| formula | space group | system | functional | remark | result | measured |
|---|---|---|---|---|---|---|
| MgZn₄S₃Se₂ | R3m | - | GGA-PBE | - | ΔEf -0.87 eV atom⁻¹ | - |
| In₂GaAlAs₄ | Cm | - | PET-OMat-S (machine-learned potential) | - | V/N 26.5 A^3/atom | - |
| RuCo₂NiSi₈ | Cm | - | GGA-PBE | doubtful: it includes the strain energy of another functional's geometry | ΔEf -0.34 eV atom⁻¹ | - |
| H2TeO4 | P212121 | -2.25% biaxial strain in the (001) plane | rev-vdW-DF2 | - | calculated band-gap energy 1.55 eV | - |
| ordered W₀.₅Mo₀.₅S₂ | P6̄m2 | - | rev-vdW-DF2 | - | minimum optical phonon frequency ω_min at the Γ point (imaginary modes negative) 28.87 1/cm | - |
| Pb2ZrHfO6 | P4/mmm | on the lattice of Pb2ZrTiO6 | DFT-LDA | - | mean nearest-neighbor separation 2.164 angstrom; average of the 6 shortest interatomic distances from the Hf site 2.001 angstrom | - |
| rocksalt TlI | - | +0.5% biaxial strain in the (001) plane | PET-OMat-S (machine-learned potential) | - | V/N 45.5 A^3/atom | unstrained TlI (Pm-3m): volume = 36.99 Å³/atom (diffraction) |
| KLaHfZrO6 | F-43m | - | GGA-PBEsol | - | mass density 6.511 g cm⁻³; mean nearest-neighbor separation 2.224 angstrom; a-axis lattice constant 8.216 angstrom; average of the 6 shortest interatomic distances from the Zr site 2.055 angstrom | - |